Calculated properties

- CaV2Ga4 [I4/mmm]: PET-OMAD-S (machine-learned potential) lowest optical phonon at the zone centre (negative if imaginary) 115.9 cm⁻¹
- monoclinic TlAsSe3(100) [No. 4], 19.1 Å film: hybrid DFT (HSE06) ionization potential 5.00 eV
- Hf$_8$CN$_5$ [Cm, no. 8], neutral oxygen interstitial (O$_{\mathrm{i}}$), 28-atom cell, from the pure elements: DFT (LDA) (remark: doubtful: it includes the strain energy of another functional's geometry) defect formation energy -5.83 eV
- ordered Bi$_3$Te$_{3.5}$S$_{0.5}$ [Cm, no. 8]: r²SCAN+D3(BJ) density 7.704 g/cm³, mean distance to the nearest neighbour 3.000 Å, lattice constant a 26.90 Å, lattice constant b 4.636 Å, lattice constant c 7.547 Å, β of the conventional cell 93.68 °
- Au$_5$Ni, (100) thin film, about 13 Å thick ({100} on the underlying tetragonal axes), with Zn for the outermost Au: MGGAC density of states within about 0.2 eV of the Fermi level 0.412 states/eV per atom
- 1T-PtS$_2$: rev-vdW-DF2 volume 18.1 Å³ per atom [expt.: volume 18.26 Å³/atom (diffraction)]
- NiCo$_7$B$_8$ [Pm, no. 6], neutral vacancy on the cobalt sublattice (VCo) (site 6 of 7), 32-atom cell: hybrid DFT (HSE06) density of states within about 0.4 eV of the Fermi level 0.208 states/eV per atom
- ordered LaCuGe$_{0.5}$Sn$_{0.5}$ [P-6m2, no. 187], antimony replacing germanium (SbGe), 1 in 4: DFT-PBEsol density of states within about 0.4 eV of the Fermi level 0.571 states/eV per atom
- Na2ZrSe3 [C2/m], (010) surface, 12.0 Å film: DFT (r2SCAN) (remark: doubtful: it includes the strain energy of another functional's geometry) surface energy 0.74 J/m²
- InPt$_2$Gd [P6$_3$/mmc, no. 194], (10-10) facet, 7.9 Å film: DFT-PBEsol net moment 1.77 μB per atom
- PtNiFe$_6$B$_8$ [C2, no. 5]: DFT-PBEsol volume 8.2 Å³ per atom
- RbCl$_2$ [I4/mmm, no. 139], (100) facet, 6.7 Å film: DFT (LDA) (remark: doubtful: it includes the strain energy of another functional's geometry) surface energy 0.27 J/m²